DFT results

Ge3La6N2 (space group I4/mmm, tetragonal) by r2SCAN -> shear modulus 29 GPa, Young's modulus 76 GPa
Cu3GaTe4 (space group I-42m, tetragonal) by r2SCAN+rVV10 -> energy of formation -0.2 eV per atom
2H-CuO2Y, (21-30) face by r2SCAN+U+rVV10 -> surface energy 1.2 J/m²
Lu4MnS7 (space group C2/m) by HSE06 -> calculated band gap 1.6 eV
P2SSc3 (space group Immm, orthorhombic) by PBEsol -> shear modulus 73 GPa, Young's modulus 179 GPa
B4Mn2Ti (space group Immm, orthorhombic) by PBEsol -> density 5.79 g/cm³, energy above competing phases 43 meV/atom, states at Fermi level 0.40 per eV per atom
Ge2Mn3 (space group R-3m, rhombohedral) by r2SCAN -> largest atomic moment 3.23 μB, magnetisation 0.00 T, size of the spin polarisation at Fermi level 0.00 %, lead of parallel spins over the best other order -96 meV per magnetic atom
Al31NiO48 (space group P1, triclinic) by r2SCAN -> density 4.05 g/cm³, energy above competing phases 7 meV/atom, cohesive energy 6.39 eV/atom
RuZr3 (space group P4/mmm, tetragonal) by r2SCAN -> volume 20 Å³ per atom
ordered Hf0.5Ti1.5N (space group Amm2, orthorhombic), neutral Va_N defect by PBEsol -> change of the net moment by a vacancy 0.00 μB
Rh2Sc3Y2 (space group C2/c, monoclinic) by r2SCAN -> shear modulus 18 GPa, Young's modulus 51 GPa
In2SbSe (space group I41/amd) by r2SCAN -> shear modulus 31 GPa, Young's modulus 78 GPa
La2O5Sr2 (space group Cmce, orthorhombic), (010) face, on: cation by r2SCAN (remark: with the NH3 split) -> adsorption energy of NH3 on a metal or metalloid ion -1.09 eV
Gd3LaO36Ta12 (space group Cm, monoclinic), (010) face by r2SCAN -> surface energy 1.2 J/m²
AlNiTa4 (space group P4/nbm, tetragonal), (112) face, non-spin-polarized by r2SCAN -> surface energy 2.7 J/m²
ordered Mg0.2Zn0.8O (space group P3m1, trigonal) by HISS -> calculated band gap by HISS 3.63 eV, calculated excess of the least direct gap over the band gap by HISS 0.00 eV [measured: Mg0.2Zn0.8O (wurtzite, P63mc): band gap 3.58 eV (film, 300 K, UV-Vis transmittance and reflectance)]
Ba3V2O7 (space group I4/mmm) by r2SCAN+U -> shear modulus 61 GPa, Young's modulus 155 GPa
Heusler Ni2NbGa (space group Fm-3m) by r2SCAN+rVV10 -> density 8.98 g/cm³, energy above competing phases 38 meV/atom, cohesive energy 5.27 eV/atom, states at Fermi level 0.52 per eV per atom
C3Cu2Se3 (space group P-1, triclinic), (110) face by r2SCAN -> surface energy 0.2 J/m²
AgCd2GaSe4 (space group I-42m, tetragonal) by r2SCAN+rVV10 -> elongation of the equilibrium shape 1, flatness of the equilibrium shape 1, share of the equilibrium shape on its main form of face 49 %, mean surface energy of the equilibrium shape 0.49 J/m², formation energy of a 5 nm particle -0.513 eV per atom, sphericity of the equilibrium shape 0.93
AgCuSnTe4Zn (space group I-4, tetragonal), (101) face by r2SCAN+rVV10 -> surface energy 0.5 J/m²
Mn3O8Pb2 (space group R-3m, rhombohedral) by HSE06 -> calculated band gap 2.7 eV
H2Mg2O3 (space group P-3m1, trigonal) by a hybrid's calculation of manganese's light (HSE06 ΔSCF on r2SCAN+U's structure, scaled to measurement) -> energy of Mn²⁺'s emission 1.529 eV
L21 Ag2InLa, (331) face by r2SCAN -> surface energy 1.0 J/m²
As4Nb5 (space group I4/m, tetragonal), (110) face by r2SCAN -> work function 4.1 eV
IrO4Ti (space group Cmmm, orthorhombic) by the RPA on formation and cohesion (on r2SCAN's orbitals) -> cohesive energy by the RPA 5.54 eV per atom
tricarbon disulfide (space group Cmce, orthorhombic) by r2SCAN+rVV10 -> volume 20 Å³ per atom
CV3Zr (space group Pnma, orthorhombic) by r2SCAN -> net moment 0.0 μB per atom
Zr2Se2S (space group C2/m) by r2SCAN+rVV10 -> shear modulus 46 GPa, Young's modulus 115 GPa
Ga2Gd3Ni6 (space group Im-3m, cubic), (310) face by r2SCAN -> surface energy 1.6 J/m²
GaInMgTe4 (space group I-4, tetragonal) by HSE06+D3 -> net moment 0.0 μB per atom
kesterite-type copper magnesium tin selenide by r2SCAN -> bulk modulus 59 GPa